First-principles data

[DFT (LDA)] MnOBr, atomically thin sheet: E_vac − E_F = 5.8 eV
[DFT-PBEsol] HfSnSi2O8 (Pm, #6), +1% biaxial strain in the (001) plane: a-axis lattice constant = 4.492 Å, b lattice parameter = 2.995 Å, c-axis lattice parameter = 9.016 Å, mass density = 6.590 g cm⁻³, mean nearest-neighbor separation = 1.864 Å, min. Si–1NN distance = 1.755 Å
[DFT-PBEsol] ordered Ta0.6Nb0.4C (Cm, #8), +1% uniaxial strain along [001]: a-axis lattice constant = 12.53 Å, b lattice parameter = 3.022 Å, c-axis lattice parameter = 6.024 Å, mass density = 11.52 g cm⁻³, mean nearest-neighbor separation = 2.245 Å, min. Ta–1NN distance = 2.236 Å
[PET-OMat-S+D3(BJ) (machine-learned potential)] CdCl2 (R-3m, #166), +1.5% uniaxial strain along [1-100]: energy relative to the unstrained structure = 0.726 meV per atom, uniaxial stress (tension positive) = 0.619 GPa
[TPSS] L11 NiCu (R-3m, #166), -2.4% uniaxial strain along [1-100]: calculated bandgap energy = 0.0 eV
[PET-OMat-S (machine-learned potential)] Co (Im-3m, #229): volume per atom = 11 Å³ per atom [lab value: Co (Fm-3m): volume 11.13 Å³/atom (291 K, diffraction)]
[DFT-PBEsol] InGa2AlO6 (R3) (remark: doubtful): hole conductivity effective mass (directional harmonic mean) = 1.666 mₑ
[TPSS] ordered AlAs0.5Sb0.5 (R3m, #160), -1% biaxial strain in the (11-20) plane: volume per atom = 26 Å³ per atom
[DFT-PBE] L10 NiZn, +1% uniaxial strain along [110], other dimensions held: lowest optical phonon frequency at Γ (imaginary shown as negative) = 199.8 cm⁻¹
[DFT-PBE] VSe (Cmcm, #63): largest local spin magnetic moment μ_spin = 2.125 μB
[rev-vdW-DF2] Ge2In2O5 (P-3m1, #164), on the lattice of Ge2Ga2O5: calculated bandgap energy = 0.7 eV
[PET-OMat-S (machine-learned potential)] WC-type MoN (P-6m2), +1.5% biaxial strain in the (0001) plane (remark: without LO-TO splitting): highest phonon wavenumber at q = 0 (without LO–TO splitting) = 411 cm⁻¹